When CoZrI5Br in C2/m is calculated with r2SCAN+U, the calculated smallest valence-to-conduction band separation at the same k-point is 1.55 eV.
When H4POBr in Cm is calculated with HSE06, the calculated smallest valence-to-conduction band separation at the same k-point is 4.58 eV.
When BiGa(BO3)2 in C2 is calculated with HSE06, the calculated smallest valence-to-conduction band separation at the same k-point is 5.88 eV, the calculated density is 4.50 g/cc and the energy above the convex hull of competing phases is -1 meV atom⁻¹.
When LaBiO2Cl2 in P2_1/m is calculated with r2SCANh, the calculated smallest valence-to-conduction band separation at the same k-point is 5.08 eV and the energy above the convex hull of competing phases is -16 meV atom⁻¹.
We ran HSE06 on Tl2SrTe4 in Cccm and found that its calculated smallest valence-to-conduction band separation at the same k-point is 0.80 eV.
When NaV2F6 in P-31c is calculated with r2SCAN+U, the calculated smallest valence-to-conduction band separation at the same k-point is 0.34 eV.
When TiVMo2O6 in R3 is calculated with r2SCAN, the calculated smallest valence-to-conduction band separation at the same k-point is 0.74 eV.
We ran r2SCAN+U on KCrOCl4 in I4 and found that its calculated smallest valence-to-conduction band separation at the same k-point is 1.47 eV.
When LiBO2 in R-3m is calculated with PBE0, the calculated smallest valence-to-conduction band separation at the same k-point is 11.23 eV, the calculated density is 3.43 g/cc and the energy above the convex hull of competing phases is 780 meV atom⁻¹. Experimentally, LiBO2 (P21/c) has an optical gap of 7.56 eV (vacuum-UV transmission cutoff). Experimentally, LiBO2 (phase not stated) has a density of 2.18 g/cm³ (298 K, monoclinic).
We ran HSE06 on AlGeSe in R-3m and found that its calculated smallest valence-to-conduction band separation at the same k-point is 1.45 eV.
We ran HSE06 on TlCuO in I4/mmm (nonmagnetic calculation) and found that its calculated smallest valence-to-conduction band separation at the same k-point is 1.34 eV and its calculated density is 8.02 g/cc.
When Rb2ZrBr6 in Fm-3m is calculated with HSE06, the calculated smallest valence-to-conduction band separation at the same k-point is 3.77 eV.